With HSEsol, we obtain for a sheet of Ga4TeSe3 (P2/m) (2 layers) an electron affinity of 4.0 eV.
Calculations on the (100) surface plane of GaAl4As5 (Imm2) (8.0 Å thin film) with HSE06@PBE yield a theoretical smallest direct gap of 1.772 eV.
With PET-MAD-S 1.6 (machine-learned potential), we obtain for Al4As3P (P-43m) a bulk modulus of 70 GPa.
Calculations on the (11-20) surface plane of MgZnTe2 (R3m) (6.6 Å thin film) with PBE yield an electron affinity of 3.2 eV.
With RPBE, we obtain for Hf2TiCo3Ge2Si (Pm) (remark: doubtful: it includes the strain energy of another functional's geometry) an energy of mixing from Ti3Co3Ge2Si and Hf3Co3Ge2Si in the P3 structure of -1.414 meV/atom.
With vdW-DF-C09, we obtain for the (001) surface plane of MnP-type NiSi (14.0 Å thin film) (remark: doubtful: it includes the strain energy of another functional's geometry) a surface energy of 2.4 J/m2.
With PBEsol, we obtain for TiCrC2 (R-3m) a density of states within about 0.4 eV of the Fermi level of 0.582 states/eV per atom.
Calculations on the (010) surface plane of WMo (Imma) (4.4 Å thin film) with EAM (force field) yield a surface energy of 2.4 J/m2.
With SevenNet-l3i5+D3(BJ) (machine-learned potential), we obtain for the (100) surface plane of LaCuOSe (P4/nmm) (6.0 Å thin film) a surface energy of 1.1 J/m2.
Calculations on Li2TaNbO6 (R3) with LDA yield a volume of 10 Å³/atom.
With LDA, we obtain for a 2D slab of BiSbSeTe2 (R3m) (2L) (remark: doubtful) an electron affinity of 4.7 eV.
With LDA, we obtain for neutral antisite Si on the C sublattice (Si_C) (next to 1 Hf and 3 Si) in HfSiC2 (P6_3mc) (+0.8% biaxial strain in the (0001) plane of the ordered structure, 32-atom supercell, referenced to the pure elements) (remark: doubtful: it includes the strain energy of another functional's geometry) a formation energy of 0.5 eV.
With r2SCAN, we obtain for the (100) surface plane of PdNiGe2 (Pmn2_1) (14.3 Å thin film) a work function of 4.6 eV.
With RPBE, we obtain for the (100) surface of Hf3TiNb2N6 (C2/m) (20.0 Å film) a density of states within about 0.2 eV of the Fermi level of 0.358 states/eV per atom.
Calculations on Be3ZnO4 (Amm2) with PBEsol yield a volume of 8 Å³/atom.
Calculations on CaHgAs (P-62m) with PBE+D3(BJ) yield a density of states within about 0.4 eV of the Fermi level of 0.380 states/eV per atom.
With PBEsol, we obtain for the (110) surface of CuInTe2 (I-42d) (6.7 Å film) a theoretical smallest direct gap of 0.917 eV. In the lab, bulk CuInTe2 (I-42d) shows a band gap of 0.95 eV.
With r2SCAN, we obtain for the (110) surface plane of Heusler TiCo2Sn (Fm-3m) (8.5 Å thin film) (remark: doubtful) a density of states within about 0.2 eV of the Fermi level of 0.515 states/eV per atom, a spin polarisation near the Fermi level of 16.19 % and a largest spin moment on one atom of 1.175 μB.
Calculations on the (110) surface plane of fcc Cu (6.3 Å thin film) with PBEsol yield a surface energy of 1.9 J/m2. In experiments on Cu (fcc, Fm-3m), the mean surface energy is 1.7 J/m².
Calculations on the (11-20) surface plane of BaMg2P2 (P-3m1) (13.2 Å thin film) with PBE0@PBE yield a theoretical smallest direct gap of 2.914 eV.
Calculations on the (001) surface of Cd2P3I (C2/c) (14.7 Å film) with r2SCAN+rVV10 (remark: doubtful: it includes the strain energy of another functional's geometry) yield a surface energy of 0.9 J/m2.
Calculations on a substitutional Ge impurity at the As site (Ge_As) in GaAlNAs (P3m1) (substituted fraction x = 1/9) with PBE yield a density of states within about 0.4 eV of the Fermi level of 0.158 states/eV per atom.
Calculations on neutral antisite Ni on the Ru sublattice (Ni_Ru) in RuNi (R-3m) (ruthenium-rich, 32 atoms/cell) with rSCAN (remark: doubtful: it includes the strain energy of another functional's geometry) yield a formation energy of -0.6 eV.
Calculations on the (11-20) surface plane of CoNiSi4 (R-3m) (3.8 Å thin film) with MACE-MPA-0 (machine-learned potential) yield a surface energy of 1.5 J/m2.